Simulation summary

Within rSCAN, SnGe2Se3 (space group P3m1) (remark: doubtful: it includes the strain energy of another functional's geometry) is found to have a formation enthalpy of -0.22 eV per atom. Within rev-vdW-DF2, ScGe2SbTe5 (space group P3m1) is found to have a formation enthalpy of -0.41 eV per atom. Within DFT (PBEsol), CsRbAg2F6 (space group I422) is found to have a formation enthalpy of -1.86 eV per atom. Within MACE-MPA-0 (machine-learned potential), Mg2In3AlO8 (space group R-3m) is found to have a formation enthalpy of -2.25 eV per atom. spinel CoCr2O4 was studied in DFT (PBE) (remark: not the ground state), where its formation enthalpy equals -1.62 eV per atom. Experiment gives CoCr2O4 (Fd-3m) a formation enthalpy of -1432.2 kJ/mol (spinel, 298 K). Within DFT (PBEsol), Sc2O3 (space group P-3m1) is found to have a formation enthalpy of -3.55 eV per atom. As measured, Sc2O3 (C-type (bcc), Ia-3) has a formation enthalpy of -1909 kJ/mol, or -3.957 eV/atom (298.15 K). Ti6CN5 (space group P2/m) was studied in BLYP (remark: doubtful: it includes the strain energy of another functional's geometry), where its formation enthalpy equals -1.78 eV per atom. Within optB88-vdW, NiMoP2 (space group P6_3/mmc) (remark: doubtful: it includes the strain energy of another functional's geometry) is found to have a formation enthalpy of -0.54 eV per atom. YNaOS (space group P3m1) was studied in DFT (PBE) (remark: doubtful: it includes the strain energy of another functional's geometry), where its formation enthalpy equals -1.96 eV per atom. Within vdW-DF2, Zr8C3N5 (space group Cm) (remark: doubtful: it includes the strain energy of another functional's geometry) is found to have a formation enthalpy of -1.55 eV per atom. Ga3Al3P2As4 (space group P3m1) was studied in PET-MAD-S 1.6 (machine-learned potential), where its formation enthalpy equals -0.55 eV per atom. Sr3CaMg8 (space group P3m1) was studied in DFT (PBE), where its formation enthalpy equals -0.10 eV per atom. Ge5Si (space group Imm2) was studied in WC (remark: doubtful: it includes the strain energy of another functional's geometry), where its formation enthalpy equals 0.01 eV per atom. L12 AlFe3 (space group Pm-3m) was studied in MACE-MPA-0 (machine-learned potential), where its formation enthalpy equals -0.18 eV per atom. Experimentally, AlFe3 (Fm-3m) has a formation enthalpy of -78 kJ/mol, or -0.202 eV/atom (assessed experimental data). Au10SbAs (space group R32) was studied in PET-OMAD-S (machine-learned potential), where its formation enthalpy equals 0.07 eV per atom. SnGe2N4 (space group P2_1/m) was studied in DFT (r2SCAN), where its formation enthalpy equals 0.00 eV per atom. Within SCAN, monoclinic InGaO3 (space group C2/m) (remark: doubtful: it includes the strain energy of another functional's geometry) is found to have a formation enthalpy of -1.98 eV per atom. ScAlO3 (space group R-3) was studied in DFT (PBE), where its formation enthalpy equals -3.23 eV per atom. CdHgTe2 (space group P3m1) was studied in LAK (remark: doubtful: it includes the strain energy of another functional's geometry), where its formation enthalpy equals -0.30 eV per atom. Within vdW-DF-cx, a two-dimensional (2D) nanosheet of HfSeTe (space group P3m1) (1 ML) (remark: doubtful: it includes the strain energy of another functional's geometry) is found to have a formation enthalpy of -0.98 eV per atom. Within DFT (PBEsol), GaAlGeO5 (space group Pc) (remark: doubtful: it includes the strain energy of another functional's geometry) is found to have a formation enthalpy of -2.13 eV per atom. Within DFT (PBE), LuScGe2O7 (space group C2) is found to have a formation enthalpy of -2.60 eV per atom. Within PET-MAD-S 1.6 (machine-learned potential), YSc6AlN8 (space group Fm-3m) is found to have a formation enthalpy of -2.04 eV per atom. LuBiV2O8 (space group I-4) was studied in AM05 (remark: doubtful: it includes the strain energy of another functional's geometry), where its formation enthalpy equals -2.51 eV per atom. HfZrBr8 (space group P2) was studied in PET-OMAD-S+D3(BJ) (machine-learned potential), where its formation enthalpy equals -1.65 eV per atom. Within DFT (LDA), a two-dimensional (2D) nanosheet of InGaS2 (space group P6_3mc) (1 ML) (remark: doubtful: it includes the strain energy of another functional's geometry) is found to have a formation enthalpy of -0.60 eV per atom. Within PET-MAD-S 1.6 (machine-learned potential), Ca6N2AsP (space group Pmn2_1) is found to have a formation enthalpy of -1.27 eV per atom. Pt3NiAl6 (space group P3m1) was studied in PET-OMat-S (machine-learned potential), where its formation enthalpy equals -0.89 eV per atom. Within DFT (LDA), Hf2Zr2C3N (space group R-3m) (remark: doubtful: it includes the strain energy of another functional's geometry) is found to have a formation enthalpy of -1.41 eV per atom. A two-dimensional (2D) nanosheet of WMoSeTe3 (space group C2/m) (1 ML) was studied in rev-vdW-DF2, where its formation enthalpy equals -0.18 eV per atom. Within DFT (r2SCAN), Cr2TaNbO8 (space group C222) (remark: doubtful: it includes the strain energy of another functional's geometry) is found to have a formation enthalpy of -2.73 eV per atom. CoNi2Si6 (space group Immm) was studied in PET-OMat-S (machine-learned potential), where its formation enthalpy equals -0.41 eV per atom.